Simulation summary

hafnium indium carbide MAX phase
functional: HSEsol
formation energy: -0.85 eV per atom

rock-salt NbC (Fm-3m)
functional: PBE0
isotropic shear modulus: 236 GPa
isotropic Young's modulus: 573 GPa
isotropic Poisson's ratio: 0.215
elastic constant C11: 755 GPa
elastic constant C12: 124 GPa
elastic constant C13: 124 GPa
observed: shear modulus 198 GPa (room-temperature experiment of Brown et al. 1966), Young's modulus 580 GPa, Poisson's ratio 0.227, C11 620 GPa (rock salt, single crystal), C12 200 GPa (rock salt, single crystal)

wolframite-type iron(II) tungstate
functional: RPBE
volume: 12.2 Å³ per atom
observed: volume 11.66 Å³/atom (diffraction)

AlB2-type manganese diboride
functional: revPBE
spin moment of Mn: 2.33 μB
observed: ordered moment 2.6 μB (for Mn, 77 K)